MoSeCl3 (space group C2/c)
functional: r2SCAN+rVV10
highest magnetic moment on any atom: 0.91 μ_B
magnetisation μ0M: 0.00 T
energy by which FM order is favored over the best competing order: -32 meV per magnetic atom

CaO2 (space group I4/mmm)
functional: DD-r2SCANH
DD-r²SCANH Eg(min. direct) − Eg(fundamental): 0.00 eV

HfFe2Si2 (space group I4/mmm)
functional: r2SCAN
bulk modulus B0: 167 GPa

RbLuHgF6 (space group P-6)
functional: r2SCAN
E_f: -3.13 eV/atom

NaLiTcO4 (space group Imma)
functional: r2SCAN
atomic volume: 11.9 Å³/atom

MgTiWB6 (space group R3m)
functional: PBE
mass density: 6.78 g/cm^3
E_hull (compound itself excluded from the hull): -64 meV/atom
energy of cohesion: 6.43 eV/atom
total density of states (TDOS) at EF: 0.09 per eV per atom

TlMn2CrO6 (space group P-1)
functional: r2SCAN+rVV10
total magnetic moment per atom: 0.00 μB per atom

Ce2Ir6B3 (space group P-6m2)
functional: PBE
highest magnetic moment on any atom: 0.55 μ_B
magnetisation μ0M: 0.09 T
magnitude of the spin polarisation of the Fermi-level density of states: 31 %
energy by which FM order is favored over the best competing order: 10 meV per magnetic atom

Cs2ZrF6 (space group Fm-3m)
functional: HSE06
theoretical E_gap: 9.28 eV

HoTa4C5 (space group I4/m)
functional: PBE
remark: 4f moments left out
total magnetic moment per atom: 0.00 μB per atom

BiScSe3 (space group C2/m)
functional: r2SCAN+rVV10
mass density: 5.92 g/cm^3
E_hull (compound itself excluded from the hull): 58 meV/atom
energy of cohesion: 4.12 eV/atom

EuNi2Ru2B4 (space group P-4)
functional: PBE
total magnetic moment per atom: 0.73 μB per atom

Ba5Ta2O9Cl2 (space group P63/mmc)
functional: r2SCAN
E_f: -3.21 eV/atom

POClF (space group P-1)
functional: a learned potential, which relaxed it where DFT didn't
volume V from ML-potential-only geometry optimization: 18.86 Å³/atom
E_form (relaxed and evaluated with an ML potential): -1.875 eV/atom
E_hull (ML potential only, no DFT relaxation): 52 meV/atom

K2Mn5S6 (space group F222)
functional: r2SCAN
atomic volume: 24.7 Å³/atom

CaCoB (space group P4/nmm)
functional: r2SCAN+rVV10
E_f: -0.30 eV/atom

rocksalt NdSe (space group Fm-3m)
functional: PBE
mass density: 6.93 g/cm^3
E_hull (compound itself excluded from the hull): -213 meV/atom
total density of states (TDOS) at EF: 0.52 per eV per atom

HgAu2SnSe4 (space group Pc)
functional: r2SCAN+rVV10
total magnetic moment per atom: 0.00 μB per atom

BaHfSb2 (space group R-3m)
functional: HSE06
theoretical E_gap: 0.00 eV

Ca2Ni17 (space group R-3m)
functional: r2SCAN
highest magnetic moment on any atom: 0.74 μ_B
magnetisation μ0M: 0.51 T
magnitude of the spin polarisation of the Fermi-level density of states: 67 %
energy by which FM order is favored over the best competing order: 48 meV per magnetic atom

LiBa2GaS4 (space group P21/m)
functional: r2SCAN+rVV10
atomic volume: 24.7 Å³/atom

Sc2ZrAs2Se2 (space group C2/m)
functional: r2SCAN+rVV10
E_f: -1.55 eV/atom

RuIrF8 (space group C2)
functional: r2SCAN+rVV10
theoretical E_gap: 0.06 eV

Rb2CrI4 (space group Cmce)
functional: r2SCAN+rVV10
E_f: -1.22 eV/atom

BiOF (space group Cc)
functional: HSE06
E_f: -1.64 eV/atom

Ca2CrCl6 (space group C2)
functional: r2SCAN+U
remark: the magnetic order is undecided
highest magnetic moment on any atom: 3.47 μ_B
magnetisation μ0M: 0.15 T
energy by which FM order is favored over the best competing order: 0.0 meV per magnetic atom

ordered In0.25Ga0.75As (space group I-42m)
functional: r2SCAN
E_f: -0.43 eV/atom

KMgAlP2 (space group I-4m2)
functional: LAK
total magnetic moment per atom: 0.00 μB per atom

CsCdBr3 (space group P63/mmc)
functional: HSE06
theoretical E_gap: 4.14 eV
measured: optical gap 4.1 eV (experimental value quoted from earlier work)

NdSb4Te4 (space group P-3m1)
functional: r2SCAN+rVV10
atomic volume: 32.9 Å³/atom

RbNiO2 (space group Ima2)
functional: r2SCAN+U
mass density: 4.51 g/cm^3
E_hull (compound itself excluded from the hull): 58 meV/atom

MgCoSi (space group Pnma), compare: mixture
functional: BEEF-vdW
BEEF-vdW formation energy: -0.342 eV/atom
formation energy uncertainty from the BEEF-vdW ensemble: 0.074 eV/atom
ensemble spread of the energy of decomposition into competing phases: 150 meV/atom
fraction of the ensemble in which it is lower in energy than the mixture of competing phases: 42 %